Within r2SCAN with HSE06 band edges, Li incorporated on the Zn sublattice (LiZn) in anhydrous zinc sulfate [Pnma] (remark: further charges may be stable; By its imaginary polar vibration the perfect crystal would distort at 0 K, and these numbers are for the undistorted form) is found to have a no-phonon line energy for electron trapping by the defect in charge state 0 of 4.81 eV, a lattice reorganization energy λ (e⁻ capture, initial q = 0) of 1.74 eV, a ⟨ħω⟩ (e⁻ capture, initial q = 0) of 85 meV, a classical barrier for electron capture by multiphonon emission at a center of charge 0 of 1.35 eV, a luminescence band maximum for radiative capture of an electron by the defect with charge 0 of 3.07 eV and a PL FWHM (300 K, electron capture, initial charge 0) of 0.94 eV.
Within r2SCAN+U, a random alloy of V1.25In0.75O3 [C2/c] is found to have a mean abs. μ_spin in V spheres of 1.50 Bohr magnetons.
C on Al's site next to Y on Al's site in α-Al2O3 [R-3c] was studied in DFT-HSE06 (remark: C_Al–Y_Al(-5) can rearrange into a lower defect; C_Al–Y_Al(-5) has rearranged away from the named sites; the host may rearrange around C_Al–Y_Al(-5); C_Al–Y_Al(-5) may not be converged; the host may rearrange around C_Al(-3)), where its binding energy E_b (positive = bound) for Fermi energy at the conduction band edge equals 3.92 eV.
In vacancy in Ag2InAlO4 [P-3m1] was studied in r2SCAN with HSE06 band edges (remark: further charges may be stable), where its number of unpaired electrons in the +1 charge state equals 0.00, its number of unpaired electrons in the -1 charge state equals 0.00, its number of unpaired electrons in the -2 charge state equals 1 and its number of unpaired electrons in the -3 charge state equals 0.00.
Within r2SCAN+rVV10 with HSE06 band edges, a Zn antisite on the Sn site (ZnSn) in BaS4SnZn [Fdd2] (16b position, fractional coordinates 0.07, 0.38, 0.29, optimal growth conditions for forming the defect) (remark: further charges may be stable) is found to have a defect formation energy with E_F halfway between the VBM and CBM of 1.50 eV.
A native Br interstitial (Br(i)) in Br3CLiN2Sr2 [Fd-3m] (at the defect's most favorable μ limit) was studied in r2SCAN with HSE06 band edges, where its defect formation energy with E_F halfway between the VBM and CBM equals 2.89 eV.
the AgMg8Zn2(010) surface [C2/m] (AgMg8Zn2-terminated, with AgMg8Zn2 beneath) was studied in DFT-r2SCAN, where its work function Φ equals 3.89 eV.
N incorporated on the S sublattice (NS) in Cu3S4Sb [Pmn2_1] (Wyckoff position 2a at (0, 0.83, 0.11), chemical potentials most favourable to the defect) was studied in r2SCAN with HSE06 band edges (remark: further charges may be stable), where its defect formation energy with E_F halfway between the VBM and CBM equals 3.42 eV.
Within DFT-r2SCAN, hole self-trapping in N8Si6Sr [Imm2] is found to have a self-trapping energy of 0.30 eV, an energy level above the valence band maximum of 1.08 eV, a strain energy of the distorted lattice of 0.78 eV and a migration barrier of 0.12 eV.
Sb incorporated on the Sn sublattice (SbSn) in La2S5Sn [Pbam] was studied in r2SCAN with HSE06 band edges, where its (0/+) thermodynamic transition level above the valence band edge equals 0.41 eV, its (0/+) thermodynamic transition level below the conduction band edge equals 0.19 eV, its (-/0) thermodynamic transition level above the valence band edge equals 0.53 eV and its (-/0) thermodynamic transition level below the conduction band edge equals 0.06 eV.
Li on Mg's site in MgHg2Se3 [Imm2] (in the growth that favours it most) was studied in r2SCAN+rVV10 with HSE06 band edges, where its charge-state 0 formation energy (E_F at the VB maximum) equals 0.84 eV and its charge-state -1 formation energy (E_F at the VB maximum) equals 0.87 eV.
The (010) surface of Y2CoRuO6 [P21/c] (ending in half a plane of O over half a plane of O and Y) was studied in r2SCAN+U, where its surface relaxation Δz of the outer O atoms (relative to the slab center, outward positive) equals -0.24 Å.
the CuFeMnS4(110) surface [P4_122] (terminated by half a layer of Cu, with Mn2Fe2S8 beneath) was studied in DFT-r2SCAN, where its local moment on the manganese atoms nearest the surface equals 3.55 Bohr magnetons and its local moment on the iron atoms nearest the surface equals 3.09 Bohr magnetons.
Within r2SCAN with HSE06 band edges, an O vacancy defect (VO) in barium tetragermanate-type BaO9Si4 [P321] (6g (0.11, 0.79, 0.33), in the defect's most favourable growth limit) is found to have a defect formation energy with E_F halfway between the VBM and CBM of 1.02 eV.
the CaCrO7P2(101) surface [P-1] (terminated by half a layer of O, with Cr beneath, from the bulk band edges) was studied in DFT-HSE06, where its EA equals 2.04 eV.
SeSnTe [C2/m] was studied in r2SCAN+rVV10, where its E_f equals -0.28 eV per atom.
Within DFT-HSE06, the F-Li pair (F(i)–Li(Zn)) in indium gallium zinc oxide [P2/m] (chemically ordered alloy) (remark: Li_Zn–F_i(0) can rearrange into a lower defect; Li_Zn–F_i can rearrange into a lower defect; F_i can rearrange into a lower defect) is found to have a binding energy E_b (positive = bound) for neutral pair from neutral constituents of 0.64 eV.
Within r2SCAN+rVV10, a neutral Y vacancy defect (VY) in AlCY [Cmcm] (Y-rich regime) is found to have a formation energy before relaxation of 5.74 eV.
The S-O pair (SC–OC) in cubic diamond (carbon) was studied in DFT-HSE06, where its (+/2+) thermodynamic transition level above the valence band edge equals 1.28 eV and its (+/2+) thermodynamic transition level below the conduction band edge equals 4.02 eV.
Within DFT-r2SCAN, the CsCl-type MgRh(110) surface [Pm-3m] (MgRh-terminated, with MgRh beneath) is found to have a work function Φ of 4.32 eV.
Within DFT-r2SCAN, the (10-11) surface of HfZrN2 [R-3m] (ending in half a plane of Hf over N) is found to have a work function Φ of 3.57 eV.
Within r2SCAN+rVV10, the LiBH4·H2O(100) surface [P2_1/c] (H-terminated, with H and H beneath) is found to have a surface relaxation Δz of the outer H atoms (relative to the slab center, outward positive) of -0.03 Å.
Within DFT-r2SCAN, an isolated La solute atom in L12 FeNi3 (remark: it replaces Fe) is found to have an enthalpy of solution at saturation of 2.80 eV and a volume change ΔV of 16.1 Å³ per solute atom.
Within DFT-r2SCAN, the Al9LaMg2(10-11) surface [R-3m] (Al-terminated, with 2 Al, Al and 2 Al beneath) is found to have a work function Φ of 4.37 eV.
Within DFT-HSE06, the O-H pair (O(i)–H(i)) in 4H-carborundum (remark: at or just beyond a band edge in HSE06) is found to have a (3-/-) thermodynamic transition level above the valence band edge of 3.22 eV and a (3-/-) thermodynamic transition level below the conduction band edge of -0.08 eV.
Within r2SCAN with HSE06 band edges, P incorporated on the Si sublattice (PSi) in 9R-barium metasilicate (Wyckoff position 3b at (0, 0, 0.5)) is found to have a number of unpaired electrons in the +1 charge state of 0.00, a number of unpaired electrons in the 0 charge state of 1 and a number of unpaired electrons in the -1 charge state of 0.00.
The vacancy-Ta pair (VO–TaZr) in monoclinic zirconium oxide [P2_1/c] was studied in DFT-HSE06, where its (2+/3+) thermodynamic transition level above the valence band edge equals 3.41 eV, its (2+/3+) thermodynamic transition level below the conduction band edge equals 1.80 eV, its (+/2+) thermodynamic transition level above the valence band edge equals 3.61 eV, its (+/2+) thermodynamic transition level below the conduction band edge equals 1.59 eV, its (0/+) thermodynamic transition level above the valence band edge equals 4.36 eV and its (0/+) thermodynamic transition level below the conduction band edge equals 0.85 eV.
the Cs2F7Pa(10-1) surface [C2/c] (F-terminated, with Cs beneath, from the bulk band edges) was studied in DFT-HSE06, where its VBM depth below vacuum equals 8.73 eV.
Within DFT-r2SCAN, migration of the B(Si)–v(Si) pair in fluorite-type nickel disilicide is found to have a three-dimensional migration energy of 1.60 eV.
Within r2SCAN on a learned potential's paths, vacancy-mediated Sr self-diffusion in O16Sr2Zr7 [R-3] (ion charge: 2, path: the easiest) is found to have a migration energy ΔE_m of 1.44 eV.
Within r2SCAN+rVV10, AlICl6 [P21] is found to have a mean atomic volume of 28.4 Å³ per atom. Experiment gives it a volume of 28.75 Å³/atom (diffraction).
The N-Ge pair (NO–GeY) in C-type yttrium(III) oxide was studied in DFT-HSE06 (remark: some electrons of Ge_Y–N_O(-3) may be the host's own; shallow levels aren't counted), where its q_min (most negative stable charge) equals -3 e.